Simulation summary

TASK predicts that As1 Ga1 In2 N2 (P3m1) has a density of electronic states g(E) within roughly 0.2 eV on either side of the Fermi level of 0.068 states/eV per atom.

HSE06 gives Sc6YInO12 (R-3) (remark: without LO-TO splitting) a highest optical phonon frequency at Γ of 669 cm-1.

HSE06 predicts that Al1 Ga1 In1 N3 (Cm) has a computed band-gap energy of 2.43 eV.

B3LYP+SOC predicts that ZnAl2SiP4 (I-42m) (on the lattice of ZnGa2SiP4) has a computed direct band gap of 2.869 eV.

MACE-MPA-0 (machine-learned potential) predicts that Cu1 Lu3 O6 (P-1) (+2% uniaxial strain parallel to [100]) (remark: without LO-TO splitting) has a highest optical phonon frequency at Γ of 610 cm-1.

GGA-PBEsol gives Ni3 Si2 Zn1 (P6/mmm) a K0 of 172 GPa.

r2SCAN+D3(BJ) predicts that ordered LaGa0.5Al0.5 (R3m) has a ΘD (elastic) of 185.8 K.

GGA-PBEsol gives La2Pd2PNO2 (P4mm) a volume of 16.5 Å³/atom.

PET-OMAD-S (machine-learned potential) predicts that Mo5 Nb1 (Cmmm) has a volume of 15.6 Å³/atom.

MS2 gives CaCuGeSi2 (I4mm) a density of electronic states g(E) within roughly 0.2 eV on either side of the Fermi level of 0.196 states/eV per atom.

GGA-PBEsol gives I3 Li2 Tl1 (P-4m2) (3 GPa) a volume of 29.1 Å³/atom.

r²SCAN gives Mg1 S1 Se2 Zn2 (Cm) a computed direct band gap of 2.443 eV.

GGA-PBEsol gives Mg2HfZrCu4 (P4/mmm) a density of electronic states g(E) within roughly 0.2 eV on either side of the Fermi level of 0.445 states/eV per atom, a G_Hill of 54.44 GPa, a Hill Young's modulus EH of 140.9 GPa, a C11 of 200.3 GPa, a C12 of 51.80 GPa and a C13 of 89.70 GPa.

PBEsol+SOC gives Hf1 S3 Se5 V3 (Pm) a net spin moment of 0.25 μB per atom.

r²SCAN predicts that Ni1 Rh3 (P-6m2) (remark: not the ground state; doubtful) has a density of electronic states g(E) within roughly 0.2 eV on either side of the Fermi level of 1.773 states/eV per atom, an average vF of 2.877 10⁵ m/s, an intraband plasma frequency ωp (isotropic average) of 6.638 eV, a ħω_p,ab of 6.544 eV, a Drude plasma frequency for light polarized along c of 6.823 eV and a bulk resistivity × MFP, directional mean of 4.641 10⁻¹⁶ Ω m².

r²SCAN predicts that Ge1 Pt3 Ru3 Si2 (P-62m) has a volume of 14.3 Å³/atom.

PET-MAD-S 1.6+D3(BJ) (machine-learned potential) gives At1 Br1 Hf2 N2 (C2/c) a volume of 23.5 Å³/atom.

r²SCAN gives Ti2 W3 (R-3m) a minimum optical phonon frequency ω_min at the Γ point (imaginary modes negative) of 149.6 cm-1.

r²SCAN predicts that ordered In0.6Ga0.4As (R3m) (under biaxial strain of -1.5% in the (0001) plane) has a minimum optical phonon frequency ω_min at the Γ point (imaginary modes negative) of 34.42 cm-1.

HSE06 predicts that Ag1 Br6 Fr2 Lu1 (Fm-3m) has a computed direct band gap of 4.621 eV.

r²SCAN predicts that cubic perovskite BaNbO3 has a density of electronic states g(E) within roughly 0.2 eV on either side of the Fermi level of 0.254 states/eV per atom.

r²SCAN predicts that rhombohedral barium titanate (5 GPa) has a C11 of 315.0 GPa, a C12 of 98.71 GPa, a C13 of 59.03 GPa, a C33 of 306.1 GPa and a C44 of 57.60 GPa.

HSE06 gives As1 Ba1 Mg2 P1 (P3m1) a computed direct band gap of 2.399 eV.

r²SCAN gives Bi3 Co4 Mn3 Ru2 (Imm2) a formation energy of 0.18 eV/atom.

GGA-PBEsol gives Al4P3As (R3m) a static k value of 10.8.

r²SCAN predicts that BaZn2GaGe (I-4m2) has a (ρλ)_c of 27.46 10⁻¹⁶ Ω m².

RS-DDH gives As1 Au1 Sr2 (Fm-3m) (keeping the Ba2AuAs lattice) a computed direct band gap of 0.783 eV.

Experimentally, unstrained ZrS2 (1T trigonal, P-3m1) has a highest zone-centre phonon of 334 cm⁻¹ (300 K, micro-Raman spectroscopy). LDA predicts that ZrS2 (R-3m) (+1% biaxial strain in the (0001) plane) (remark: without LO-TO splitting) has a highest optical phonon frequency at Γ of 342 cm-1.

PBEsol+SOC gives Ni2 O6 Sb1 Sc1 (R3) (under biaxial strain of -1.5% in the (11-20) plane) (remark: not the ground state) a net spin moment of 0.40 μB per atom.

mBEEF predicts that Si5 Sn1 (P3m1) (under biaxial strain of -1.5% in the (0001) plane) has a computed direct band gap of 1.023 eV.

HSE12s gives Ag2 Ga1 S4 Sc1 (I-4) a minimum optical phonon frequency ω_min at the Γ point (imaginary modes negative) of 40.89 cm-1.

In the lab, CuCN (phase not stated) shows a formation enthalpy of 96.2 kJ/mol (298 K). MS-PBEl predicts that CuCN (copper(I) cyanide) (P6mm) (remark: doubtful: it includes the strain energy of another functional's geometry) has a formation energy of 0.46 eV/atom.